First-principles data

[PBEsol] AuIn (P4/mmm), +3% strain applied along the [001] axis: volume = 20.1 Å³/atom
[PBE] V2CO (R-3m), (0001) plane strained biaxially by -1.5%: volume = 9.2 Å³/atom
[optB88-vdW] NaCu2 (Fd-3m): volume = 15.5 Å³/atom
[PET-MAD-S 1.6 (machine-learned potential)] Cu6SnGe (Pmm2): volume = 13.2 Å³/atom
[MACE-MPA-0 (machine-learned potential)] CsBe2BO3F2 (R32): volume = 14.5 Å³/atom [experiment: volume 13.58 Å³/atom (293 K, diffraction)]
[PBEsol] NiFe (Pm-3m): volume = 11.0 Å³/atom [experiment: NiFe (P4/mmm): volume 11.49 Å³/atom (diffraction)]
[PET-OMat-S (machine-learned potential)] PdNi3GeSi3 (Pm), (100) plane strained biaxially by -2.25%: volume = 13.0 Å³/atom
[PET-OMAD-S (machine-learned potential)] Ca3AsSb (Pmm2): volume = 35.1 Å³/atom
[rigid-ion Morse (force field)] antiferrodistortive SrTiO3, (001) plane strained biaxially by -3% (remark: doubtful): volume = 11.7 Å³/atom [experiment: unstrained SrTiO3 (I4/mcm): volume 11.84 Å³/atom (diffraction)]
[PBEsol] AlYO3 (P3m1), at 4 gigapascals: volume = 11.3 Å³/atom [experiment: AlYO3 (P63/mmc) at ambient pressure: volume 12.34 Å³/atom (diffraction)]
[PBE] HfO2 (P42/nmc): volume = 11.3 Å³/atom [experiment: HfO2 (P21/c): volume 11.53 Å³/atom (diffraction)]
[MACE-MPA-0 (machine-learned potential)] Ta3VO10 (Pm), at 15 GPa: volume = 12.8 Å³/atom
[r²SCAN] Ge3TiO8 (P2/m): volume = 9.6 Å³/atom
[PBE] sinoite (Si2N2O), (010) plane strained biaxially by +2.4%: volume = 12.6 Å³/atom [experiment: unstrained Si2N2O (Cmc21): volume 11.81 Å³/atom (diffraction)]
[PET-MAD-S 1.6 (machine-learned potential)] Ta5HfC3Si3 (Cm): volume = 14.1 Å³/atom
[LDA] CdZn2S3 (P3m1): volume = 20.5 Å³/atom
[PBEsol] In4YSb3N8 (P3m1): volume = 16.8 Å³/atom
[rev-vdW-DF2] SnPTe3 (C2/m): volume = 33.2 Å³/atom
[MACE-MPA-0 (machine-learned potential)] Ag2CuO3 (C2/c), +4.5% strain applied along the [100] axis: volume = 13.6 Å³/atom
[PBE] BaCaZr2O6 (P4/mmm), at 8 gigapascals: volume = 13.9 Å³/atom
[MACE-MPA-0 (machine-learned potential)] InGa2PAs2 (P3m1): volume = 24.7 Å³/atom
[GFN1-xTB (tight binding)] BN (P-6m2), +1% biaxial strain in the (0001) plane: volume = 9.4 Å³/atom [experiment: unstrained BN (F-43m): volume 5.91 Å³/atom (diffraction)]
[PBEsol] CaSrZr2O6 (P4/mmm): volume = 14.0 Å³/atom
[PBEsol] V2W2CN3 (Pmm2): volume = 9.4 Å³/atom
[PET-MAD-S 1.6 (machine-learned potential)] h-ScN, -3% strain applied along the [0001] axis: volume = 13.1 Å³/atom [experiment: unstrained ScN (Fm-3m): volume 11.39 Å³/atom (diffraction)]
[PET-OMat-S (machine-learned potential)] CsAlO2 (Fd-3m), (001) plane strained biaxially by +1%: volume = 17.4 Å³/atom [experiment: unstrained CsAlO2 (Fd-3m): volume 16.60 Å³/atom (diffraction)]
[PBEsol] Ga2TeS (R-3m), (10-10) plane strained biaxially by -0.5%: volume = 20.7 Å³/atom
[GFN1-xTB (tight binding)] Al4SbPAs2 (Pm), +1.5% strain applied along the [001] axis: volume = 22.5 Å³/atom
[MACE-MPA-0 (machine-learned potential)] CoPd2Ni3 (C2), -2% strain applied along the [001] axis: volume = 12.6 Å³/atom
[CHGNet 0.3.0 (machine-learned potential)] LaMnZn2 (P4/mmm), -3% strain applied along the [100] axis: volume = 20.0 Å³/atom
[MS2] orthorhombic MnAl6: volume = 14.9 Å³/atom
[PBE] SnSiC2 (P6_3mc), -1.5% strain applied along the [0001] axis: volume = 13.2 Å³/atom